First-principles data

crystal  symmetry  system  theory  remark  result  observed
CdGa<sub>2</sub>Se<sub>3</sub>Te  P1  -  BEEF-vdW  -  calculated energy band gap 1.12 eV  -
Co<sub>2</sub>Si  P-62m  -  DFT-PBEsol  -  net magnetic moment μ 0.53 μB/atom  -
AuCu I  -  uniaxial strain ∥ [110]: -1%  EAM (force field)  -  V/N 14.4 A^3/atom  unstrained AuCu (P4/mmm): volume = 14.39 Å³/atom (diffraction)
TiRh<sub>5</sub>  Cmmm  under uniaxial strain of +2% in the [001] direction, other dimensions fixed  hybrid DFT (HSE06)  without LO-TO splitting  highest-frequency Γ mode without LO–TO splitting 261 cm^-1  -
CdZn<sub>3</sub>Se<sub>3</sub>Te  P3m1  uniaxial strain ∥ [11-20]: +1.5%  SevenNet-0 (machine-learned potential)  -  lowest zone-center optical phonon frequency (negative if imaginary) 28.88 cm^-1  -
zeta′-Au<sub>5</sub>Sn  -  at a pressure of 5 GPa  DFT-PBEsol  without LO-TO splitting  highest-frequency Γ mode without LO–TO splitting 155 cm^-1  -
GeSi<sub>13</sub>  R3m  -  DFT (r2SCAN)  -  V/N 20.3 A^3/atom  -
Pd<sub>2</sub>Cd<sub>3</sub>  P-3m1  -  DFT-PBEsol  -  near-Fermi-level density of states (DOS, window half-width ≈ 0.2 eV) 0.380 states/eV per atom; G<sub>H</sub> 24.21 GPa; Young's modulus (Voigt–Reuss–Hill average) 67.29 GPa; stiffness matrix element C11 137.3 GPa; stiffness matrix element C12 91.14 GPa; stiffness matrix element C13 67.04 GPa  -
MgAs<sub>2</sub>P<sub>2</sub>  P2<sub>1</sub>/c  -  hybrid DFT (HSE06)  -  density ρ 3.632 g/cm³; average nearest-neighbor distance ⟨d<sub>NN</sub>⟩ 2.356 Å; lattice parameter a 5.297 Å; unit-cell edge length b 5.281 Å; unit-cell edge length c 7.797 Å; ∠(a, c) of the conventional cell 98.22 degrees  -
Co<sub>2</sub>AlSi  Fm-3m  -0.8% biaxial strain parallel to (110)  DFT (LDA)  -  V/N 10.4 A^3/atom  -
BaSrMgB<sub>2</sub>S<sub>6</sub>  Cm  -1% biaxial strain parallel to (100)  hybrid DFT (HSE06)  -  calculated energy band gap 2.57 eV  -
tetragonal BaMoO<sub>4</sub>  -  +1.5% biaxial strain parallel to (001)  HSE06+BSE  -  binding energy E<sub>b</sub> of the lowest-energy direct exciton 2.037 eV; E<sub>opt</sub> (first bright exciton) 3.833 eV; index of refraction n at a wavelength of 589 nm accounting for electron-hole attraction 1.944  -